{"compound": "SiSSe", "space_group": "P2₁/c, No. 14", "system": "uniaxial [001] strain of +1%", "method": "LC-ωPBE", "theoretical energy gap [eV]": 8.9}
{"compound": "SrIn2O4", "space_group": "Ama2", "system": "+1.5% biaxial strain in the (001) plane, other dimensions held", "method": "HSEsol", "theoretical energy gap [eV]": 2.7, "observed": "unstrained SrIn2O4 (orthorhombic, Pnma): band gap 3.67 eV (powder, diffuse reflectance)"}